DFT results

[r2SCAN] zirconium titanium oxide ZrTi3O8 in P-4m2, under biaxial strain of -3.6% in the (110) plane, other dimensions fixed: ΔE vs. the undeformed cell = 43.98 meV atom⁻¹, mean in-plane stress σ_∥ (positive = tensile) = -16.64 GPa
[WC] rhenium(VI) chloride in R-3, under uniaxial strain of -3% in the [0001] direction: DOS near E_F (about ±0.2 eV) = 0.603 states/eV per atom, spin polarisation near the Fermi level = 68.08 %, maximum spin magnetic moment on a single atom = 0.708 Bohr magnetons
[PBEsol] SnSi7 in Cm: atomic volume = 22 Å^3/atom
[PBE] chromium manganese phosphide CrMnP in P4/nmm: mass density = 6.513 g/cm3, average distance from each atom to its closest neighbor = 2.304 angstrom, unit-cell parameter a = 3.458 angstrom, c-axis lattice parameter = 5.881 angstrom, average of the 9 shortest interatomic distances from the Cr site = 2.544 angstrom
[r2SCAN] cadmium mercury zinc sulfide CdHgZn2S4 in P3m1, under biaxial strain of -2% in the (0001) plane: atomic volume = 22 Å^3/atom
[PBE] Al8As7P in Pm: hole effective mass (harmonic mean over directions) = 0.241 mₑ
[SCAN] La3FeAl2O9 in P4/mmm (remark: doubtful): maximum spin magnetic moment on a single atom = 2.215 Bohr magnetons
[PBEsol] vacancy-ordered double perovskite cesium hexachlorostannate(IV) in Fm-3m, under uniaxial strain of +0.8% in the [001] direction: lowest zone-center optical phonon frequency (negative if imaginary) = 45.22 1/cm, mean high-frequency relative permittivity = 2.967, isotropically averaged refractive index n(λ → ∞) = 1.723; vs measured: unstrained Cs2SnCl6 (Fm-3m): refractive index 1.647 (at 589 nm)
[r2SCAN] Br6GeK2 in P21/c: theoretical E_g (direct) = 1.393 eV
[PBE] HgSeTeZn in P3m1: atomic volume = 30 Å^3/atom
[PET-OMat-S (machine-learned potential)] open-framework Si (Si24) in Cmcm, -2.25% biaxial strain in the (001) plane (remark: without LO-TO splitting): highest optical phonon frequency at Γ = 538 1/cm; vs measured: unstrained Si (diamond cubic, Fd-3m): highest zone-centre phonon 520.4 cm⁻¹ (Raman spectroscopy)
[PBEsol] Co in Fm-3m (remark: doubtful): mass density = 9.319 g/cm3; vs measured: density 8.8 g/cm³ (fcc, 298 K)